V3Ir5C2 in P4/mbm by GGA-PBE => formation energy 0.1 eV per atom
tungsten carbide in Cmcm, in the unit cell of WB by GGA-PBE => density of states within about 0.2 eV of the Fermi level 0.435 states/eV per atom, mean Fermi velocity 6.333 10⁵ m/s
InGa2AlP4 in Cm by GGA-PBE => hole mass (harmonic mean over directions) 0.225 m_e
cubic potassium hexafluorosilicate in Fm-3m, +1.6% uniaxial strain parallel to [001] by PET-OMat-S (machine-learned potential) => volume 16 Å³ per atom; vs expt.: unstrained K2SiF6 (Fm-3m): volume 14.99 Å³/atom (diffraction)
Co3NiCu2 in Cm, +1% uniaxial strain parallel to [010] by MACE-MPA-0 (machine-learned potential) => volume 11 Å³ per atom
KLi2BN2 in I4/mmm, +1.5% biaxial strain in (110), no Poisson relaxation by LDA => lowest optical phonon at the zone centre (negative if imaginary) 86.87 cm⁻¹, mean electronic relative permittivity 3.606
GaAl3Sb4 in Pmm2, at 4 GPa by PET-OMAD-S (machine-learned potential) => volume 22 Å³ per atom
Al3B5N8 in Pmm2, pressurized to 4 GPa by HSE06@PBE => theoretical smallest direct gap 3.990 eV
LiBiO3 in R-3c, on the lattice of LiNbO3 by GGA-PBE => theoretical band gap 1.3 eV; vs expt.: unstrained LiBiO3 (Pccn): band gap 1.63 eV
NiZn in R-3m, started as C2/m by GGA-PBE => volume 12 Å³ per atom; vs expt.: NiZn (Pm-3m): volume 12.30 Å³/atom (diffraction)
K2Na3Br5 in I4/mmm by GGA-PBEsol => lowest optical phonon at the zone centre (negative if imaginary) 28.94 cm⁻¹, mean electronic relative permittivity 2.789, long-wavelength refractive index (mean over directions) 1.670, birefringence (extraordinary less ordinary index) -0.006
Y3Ni13B2 in P6/mmm, pressurized to 1.5 GPa by r²SCAN => magnetic moment 0.1 μB per atom; vs expt.: Y3Ni13B2 (phase not stated) at ambient pressure: saturation moment per atom 0.0139 μB (5 K, in 5 T, weak ferromagnetism)